First-principles data

P₄PdSn₃ in Pc was studied in r²SCAN, where its volumetric mass density equals 5.004 g cm⁻³, its mean NN distance equals 2.438 Å, its lattice constant a equals 7.081 Å, its lattice constant b equals 8.223 Å, its lattice parameter c equals 7.110 Å and its lattice parameter β (conventional cell) equals 109.9 deg.
Within LDA, Fe₃SiW₂ in P6₃/mmc (120° magnetically ordered state) is found to have a highest spin moment of any atom of 0.666 Bohr magnetons and a ΔE vs. the FM-start solution of 47.42 meV per Fe atom.
C₅H₈BrIN₂OSe in P-1 was studied in r2SCAN+D3(BJ) (remark: doubtful), where its directional harmonic mean hole mass ⟨1/m_h*⟩⁻¹ equals 4.219 m₀.
Within r²SCAN, Al2B2P3Sb in P3m1 is found to have a calculated band gap of 0.00 eV.
As₂LaNi in P4/nmm (under biaxial strain of +2% in the (001) plane, other dimensions fixed) was studied in HISS+SOC, where its electronic DOS in a window of about ±0.2 eV centered on the Fermi energy equals 0.353 states/eV per atom, its strain-induced change in total energy equals 10.87 meV atom⁻¹ and its mean in-plane stress (negative in compression) equals 4.004 GPa.
V3WNi3Si5 in R3m was studied in BEEF-vdW, where its electronic DOS in a window of about ±0.4 eV centered on the Fermi energy equals 0.709 states/eV per atom, its spin polarization near the Fermi level equals -0.04 % and its highest spin moment of any atom equals 0.480 Bohr magnetons.
Al₄Ga₄S₄SeTe₃ in P3m1 (ε_[11-20] = -3%, uniaxial) was studied in rev-vdW-DF2, where its strain-induced change in total energy equals 6.044 meV atom⁻¹ and its σ (uniaxial, tension positive) equals -2.552 GPa.
PbMgSn2Te4 in Cmmm was studied in PBEsol (remark: without LO-TO splitting), where its highest phonon wavenumber at q = 0 (without LO–TO splitting) equals 174 cm^-1.
Ga₂S₃TeTl₂ in Pm was studied in revPBE0, where its calculated band gap equals 1.39 eV.
Within HSE06, CuGe₂SSe₂ in P3m1 is found to have a calculated band gap of 0.00 eV.
Within BLYP, RuCo2IrRh2Al6 in Pmm2 (remark: doubtful: it includes the strain energy of another functional's geometry) is found to have a formation energy per atom of -0.81 eV/atom.
Within r²SCAN, AgPdSr₂ in P4/mmm is found to have a cell volume per atom of 27.6 Å3/atom.
Within rigid-ion Morse (force field), ZrGeO4 in I41/amd is found to have a cell volume per atom of 11.8 Å3/atom. As measured, ZrGeO4 (I41/a) has a volume of 10.41 Å³/atom (diffraction).
F₆InIr in R-3m was studied in HSE06, where its electron effective mass equals 0.94 m₀.
Within SevenNet-l3i5 (machine-learned potential), ZnBH5 in C2/c (remark: doubtful: it relaxed to a cell whose proportions differ from the given one's by over 8%) is found to have a cell volume per atom of 8.0 Å3/atom.
La2FeIr4Ga3 in P-4m2 was studied in HSE06 (remark: not the ground state), where its cell volume per atom equals 18.8 Å3/atom.
Within HSE06+D3, Kr (krypton) in Fm-3m is found to have a lattice constant a of 6.070 Å, a volumetric mass density of 2.489 g cm⁻³ and a mean NN distance of 4.292 Å. As measured, it has a = 5.72 Å (fcc). As measured, Kr (fcc, Fm-3m) has a density of 3.09 g/cm³.
Within HLE17, F₃H₆O₃V in R3m is found to have a reflectance at 589 nm of 3.762 %, a n(589 nm) of 1.481, an extinction coefficient k at 589 nm of 0.008, a n(193 nm) of 1.584 and an extinction coefficient k at 193 nm of 0.285.
HfSe₅Te₅Ti₄ in P3m1 was studied in rev-vdW-DF2, where its cell volume per atom equals 24.8 Å3/atom.
SnZrTi2O8 in P422 was studied in PBEsol, where its calculated lowest direct bandgap equals 1.280 eV.
Ir₂Te in P6₃/mmc was studied in HSE06, where its electronic DOS in a window of about ±0.2 eV centered on the Fermi energy equals 0.566 states/eV per atom, its shear modulus (VRH average) equals 66.70 GPa, its VRH Young's modulus equals 180.8 GPa, its C11 equals 283.0 GPa, its C12 equals 184.6 GPa and its C13 equals 159.9 GPa.
Within PBEsol, CrNaSe₂ in P-3m1 (at p = 3 GPa) is found to have a highest spin moment of any atom of 2.924 Bohr magnetons, a MAE (positive for easy axis) of 0.006 meV atom⁻¹, a magnetocrystalline anisotropy energy density (positive for an easy axis) of 0.047 MJ/m³ and an element-resolved orbital moment for the most magnetic element of 0.006 Bohr magnetons. As measured, CrNaSe2 (R-3m) at ambient pressure has an ordered moment of 2.3 μB (for Cr, neutron diffraction).
Within HSE06@PBE, Na4HgP2 in R-3m (-1.5% uniaxial strain along [0001]) is found to have a calculated lowest direct bandgap of 1.910 eV.
Ge₃Pt₂Se₅ in R-3m (at p = 3 GPa) was studied in r²SCAN, where its cell volume per atom equals 19.3 Å3/atom.